Within SevenNet-l3i5 (machine-learned potential), Mg4BaSi3 (space group P4/mmm) is found to have an atomic volume of 23.0 Å^3/atom. Measurements on Mg4BaSi3 (P4/mmm) find a volume of 22.90 Å³/atom (293 K, diffraction).
Within GGA-PBEsol, PtPdSi2 (space group P21/m) is found to have an atomic volume of 14.7 Å^3/atom.